Computed values

When Ta2NS (Amm2) (+2.4% uniaxial strain along [010]) is calculated with DFT (PBEsol), the a-axis lattice constant is 5.926 Å, the unit cell dimension b is 9.379 Å, the cell length c is 6.010 Å, the density is 12.17 g/cm^3, the avg. NN distance rNN is 2.161 Å and the shortest N–X distance (X in the first shell) is 1.973 Å.

We ran rev-vdW-DF2 on SnGe3Se4 (Pm) (+3.38% shear strain between [010] and [001]) and found that its avg. NN distance rNN is 2.613 Å, its shortest Se–X distance (X in the first shell) is 2.561 Å and its longest Se bond length in the first coordination shell is 2.800 Å.

We ran DFT (PBEsol) on cubic Li3TaTe4 (Pm-3m) and found that its density is 5.949 g/cm^3, its avg. NN distance rNN is 2.918 Å, its a-axis lattice constant is 5.836 Å and its ⟨d⟩ from the Ta site to its 6 NNs is 2.918 Å.

When RbMn2F5 (Imma) is calculated with PBE+U, the formation energy is -2.88 eV per atom.

When rhombohedral PtTe (R-3m) is calculated with PBE+D3(BJ), the electronic density of states near the Fermi level (within about 0.2 eV) is 0.487 states/eV per atom and the mean carrier speed at the Fermi energy is 8.034 10⁵ m/s.

When beta-LiAl (Fd-3m) (+1.5% biaxial strain in the (001) plane) is calculated with DFT (PBE) (remark: without LO-TO splitting), the highest optical phonon frequency at Γ is 358 cm⁻¹.

We ran DFT (PBE) on monoclinic Na2ZnSiO4 (sodium zinc orthosilicate) (Pc) (+1.2% isotropic strain within the (001) plane) and found that its volume per atom is 13.2 Å^3/atom. Experiment gives unstrained Na2ZnSiO4 (Pc) a volume of 12.51 Å³/atom (diffraction).

When tetragonal LaZnNO (P4/nmm) is calculated with SevenNet-0+D3(BJ) (machine-learned potential) (remark: doubtful: the cell is unstable against strain in DFT), the modulus of rigidity (Hill average) is 14.43 GPa, the isotropic Young's modulus in the Voigt–Reuss–Hill (VRH) scheme is 40.51 GPa, the c11 is 124.0 GPa, the c12 is 39.93 GPa, the c13 is 41.88 GPa and the c33 is 138.8 GPa.

We ran DFT (PBEsol) on monoclinic MnFe2Pt3 (P2/m) and found that its total magnetic moment per atom is 1.77 μ_B/atom.

When tetragonal Ag2PdSn (P4/nmm) is calculated with r2SCAN meta-GGA, the calculated bandgap energy is 0.00 eV.

We ran r2SCAN meta-GGA on B2 HfCo (remark: not the ground state) and found that its volume per atom is 15.8 Å^3/atom. In the lab, it shows a volume of 15.84 Å³/atom (diffraction).

When monoclinic Ti3In2MnO9 (C2/m) is calculated with PBE+U, the a-axis lattice constant is 18.29 Å, the unit cell dimension b is 3.612 Å, the cell length c is 12.97 Å and the lattice parameter β (conventional cell) is 114.5 °.